InGa2AlO6 in Cm / HSE06@PBE / calculated minimum direct band gap: 4.213 eV
Pb4SnSe5 in I4/mmm, -2% biaxial strain in the (001) plane / HSE06 / calculated minimum direct band gap: 0.269 eV
MgZnO2 in Cmmm, +1.6% equibiaxial strain in (001), other strain components zero / r2SCAN / calculated minimum direct band gap: 2.541 eV; vs expt.: MgZnO2 (alloy, P63mc): band gap 4.5 eV (film)
CdSnO3 in R32, lattice fixed to that of ZnSnO3 / HSE06+D3(BJ) / calculated minimum direct band gap: 2.742 eV; vs expt.: unstrained CdSnO3 (Pnma): band gap 3.0 eV (powder)
SrTiO3 in Amm2, -3% uniaxial strain parallel to [001] / revPBE / calculated minimum direct band gap: 2.163 eV; vs expt.: unstrained SrTiO3 (cubic perovskite, Pm-3m): smallest direct gap 3.75 eV (Γ-Γ)
hexagonal LiO in P63/mmc, +1.5% biaxial strain in the (0001) plane / GW (G₀W₀@PBE) / calculated minimum direct band gap: 5.361 eV; vs expt.: unstrained LiO (P63/mmc): optical gap 3.0 eV (powder, 295 K, UV/Vis diffuse reflectance)
Ga3P2As in Imm2 / HSE06@PBE / calculated minimum direct band gap: 2.223 eV
NaInBr4 in P3m1, -1.5% uniaxial strain along [11-20] / r²SCAN+D4 (remark: doubtful: the gap is so narrow that the bands may be crossed or inverted) / calculated minimum direct band gap: 0.133 eV
InScN2 in P3m1 / GW (G₀W₀@LDA) / calculated minimum direct band gap: 2.308 eV
InScZnO4 in R3m, at 8 GPa / LDA / calculated minimum direct band gap: 2.092 eV
NaI in Fm-3m, at 1 GPa / HSE06 / calculated minimum direct band gap: 4.859 eV; vs expt.: NaI (rock salt, Fm-3m) at ambient pressure: band gap 5.9 eV (mostly low-temperature values)
YSi2NbO8 in I-4m2, lattice fixed to that of ScSi2NbO8 / PBE / calculated minimum direct band gap: 3.036 eV